Calculated properties

marcasite RuP2, uniaxial strain ε = +1% along [100] | DFT-r2SCAN | orientationally averaged effective hole mass (harmonic average): 0.267 m_0 | E_strain: 1.556 meV atom⁻¹ | σ (uniaxial, tension positive): 3.474 GPa
MoYSe3 in P3m1, +2.4% (0001) biaxial strain | DFT-PBE | magnetization M: 0.4 μ_B/atom
GeBi2S2Te2 in I-4m2, under 6 GPa | DFT-r2SCAN | dilatation ΔV/V: -9.287 %
W2S3Se, sheet, -0.5% uniaxial strain in its plane, at right angles to a shortest lattice vector | DFT-PBEsol (remark: doubtful) | electron affinity χ: 3.5 eV
GeBi3SbSe7 in P3m1 | rVV10 | theoretical band-gap energy: 0.2 eV
Zn2NBr in P3m1, lattice fixed to that of Zn2NI | DFT-PBEsol (remark: doubtful: the gap is so narrow that the bands may be crossed or inverted) | theoretical band-gap energy: 0.1 eV [experiment: unstrained Zn2NBr (Pna21): band gap 3.28 eV]
V2Ta3Hf2C7 in R3m | MACE-MPA-0 (machine-learned potential) | lowest zone-centre optic mode frequency (negative when imaginary): 67.30 cm⁻¹
CsCl-type RbI in Pm-3m, -2% (001) biaxial strain | GW (G0W0@PBE) | theoretical band-gap energy: 5.6 eV [experiment: unstrained RbI (NaCl structure, Fm-3m): band gap 6.15 eV]
cubic LaAlO3 in Pm-3m, +1.5% uniaxial strain along [110] | DFT-PBEsol | crystallographic density Dx: 6.566 g/cm^3 | average nearest-neighbor distance: 2.042 angstrom | shortest La–neighbor distance in the first coordination shell: 2.662 angstrom | distance from lanthanum to the furthest atom in its first coordination sphere: 2.707 angstrom | mean transverse normal strain: -0.315 % [experiment: unstrained LaAlO3 (perovskite, R-3c): density 6.532 g/cm³ (from unit-cell volume)]
ordered Sn0.5Ge0.25Si0.25 in Pmm2, +0.75% (100) biaxial strain | DFT-r2SCAN | distance from germanium to the furthest atom in its first coordination sphere: 2.659 angstrom | strain component in the direction normal to (100): -0.404 %
BiSbTe3, ultrathin sheet | DFT-PBEsol | heat of formation: -0.1 eV per atom
Ru2LaKO6 in Amm2, +2.4% (001) biaxial strain | MACE-MPA-0 (machine-learned potential) | lowest zone-centre optic mode frequency (negative when imaginary): 84.53 cm⁻¹
VTa in Cmmm | DFT-PBE | mean atomic volume: 16 A^3/atom
TaHfSi in Pnma, lattice fixed to that of HfMoSi | DFT-PBE | electronic DOS in a window of about ±0.4 eV centered on the Fermi energy: 0.490 states/eV per atom
ScNbO4 in Cmmm | LAK | theoretical direct band gap: 2.700 eV [experiment: ScNbO4 (monoclinic wolframite-type, P2/c): band gap 4.8 eV (powder, UV-vis diffuse reflectance)]
Ti2SnCaO6 in Pmm2 | DFT-PBEsol (remark: doubtful) | average electron effective mass: 1.05 m_0